## theta-aluminum(III) oxide, +2.4% uniaxial deformation along [100]
rigid-ion Morse (force field) results
mean atomic volume: 9.0 A^3/atom
expt.: unstrained Al2O3 (C2/m): volume 9.37 Å³/atom (diffraction)

## ordered Cd0.25Hg0.75Te in Pmn21, -1.5% isotropic strain within the (001) plane
hybrid DFT (HSE06) results
calculated smallest valence-to-conduction band gap at the same k-point: 0.329 eV

## ZnAs2Te in R3m
HSE06+D3 results
mean atomic volume: 24.6 A^3/atom

## HgYCsSe3 in Cmcm
vdW-DF-C09 results
hole effective mass (harmonic mean over directions): 0.439 mₑ

## 2H-zinc monosulfide, +1.5% isotropic strain within the (11-20) plane
DFT-PBEsol results
mean atomic volume: 19.6 A^3/atom
expt.: unstrained ZnS (P63mc): volume 19.81 Å³/atom (diffraction)

## BiInO3 in Pna21
DFT (r2SCAN) results
remark: doubtful
hole effective mass (harmonic mean over directions): 2.542 mₑ

## Sn2In2Au5 in P-3m1, external pressure of 2 GPa
WC results
remark: doubtful
DOS near E_F (about ±0.2 eV): 0.322 states/eV per atom

## Sr2NCl (strontium nitride chloride) in R-3m, same cell size and shape as Ca2NCl
DFT (r2SCAN) results
remark: without LO-TO splitting
highest-frequency Γ mode without LO–TO splitting: 474 1/cm